With PW91, we obtain for SSn3Te2 [#164] (remark: doubtful: the k-points may have missed a band edge, or a crossing of bands) a calculated gap between filled and empty levels of 0.033 eV.

Calculations on CaSb2Zn2 [#164] with MACE-MPA-0 (machine-learned potential) yield a volume of 26 Å³ per atom. In experiments on CaSb2Zn2 (P-3m1), the volume is 25.50 Å³/atom (diffraction).

With GGA-PBE, we obtain for a Li_i^{0} center in β-silicon nitride (supercell of 28 atoms) (remark: doubtful) a net spin moment of the cell of 0.007 μB and a largest spin moment on one atom of 0.000 μB.

With LDA, we obtain for a (10-10)-oriented surface of ZrN (zirconium nitride) [#194] (5.5 Å slab) a density of states within about 0.2 eV of the Fermi level of 0.459 states/eV per atom.

With PBE+D3(BJ), we obtain for a 2D sheet of Bi4Sb2Te9 [#12] (number of layers: 1) an ionization potential of 5.1 eV.

With SCAN, we obtain for Te (tellurium) [#152] a volume of 34 Å³ per atom. When it is measured, the volume is 34.00 Å³/atom (diffraction).

Calculations on the Ru2SiZn(110) surface [#123] (8.2 Å slab) with GGA-PBE yield a density of states within about 0.2 eV of the Fermi level of 1.021 states/eV per atom.

Calculations on a Vac_Cd^{0} center (next to 2 S and 2 Se) in ordered Cd0.75Zn0.25S0.5Se0.5 [#1] (supercell of 32 atoms) with GGA-PBE yield a mean outward shift of the defect site's first shell of neighbours of -0.085 Å and a largest shift of a host atom of 0.201 Å.

Calculations on L12 NiPt3 [#221] with GGA-PBE (remark: not the ground state) yield a lattice constant a of 3.873 Å, a density of 18.40 g/cm³, a mean distance to the nearest neighbour of 2.739 Å and a shortest distance between two atoms of 2.739 Å.

With GGA-PBEsol, we obtain for a N_i^{0} center in HfN6Ti2Zr3 [#8] (supercell of 36 atoms) a largest shift of a host atom of 0.671 Å.

With GGA-PBEsol, we obtain for CdCu2Sn [#187] a density of states within about 0.2 eV of the Fermi level of 0.467 states/eV per atom and a mean Fermi velocity of 9.486 10⁵ m/s.

Calculations on the α-cadmium sulfate(100) surface (13.2 Å slab) with PW91 yield an ionization potential of 7.7 eV.